Calculated properties

According to WC, F substituting for O in BaIn2O4 (I41/amd) (1 in 16) has a calculated largest energy gap near the Fermi level of 1.284 eV and a calculated energy gap between occupied and unoccupied states of 0.000 eV. As measured, undoped BaIn2O4 (monoclinic, P21/c) has a band gap of 2.8 eV (powder, diffuse reflectance).

At the HSE12s level, the (11-20) surface of LaScSe2 (R-3m) (7.9 Å film) shows an E_vac − EF of 2.7 eV.

At the SevenNet-l3i5 (machine-learned potential) level, a (0 0 1) slab of NiAuSn₄ (P2₁/c, monoclinic) (13.2 Å thick layer) shows a surface energy γ of 0.2 J/m^2.

At the PBEsol level, a (1 1 0) slab of PdNi₂Zn₃ (P4/mmm, tetragonal) (7.8 Å thick layer) shows a surface energy γ of 1.8 J/m^2.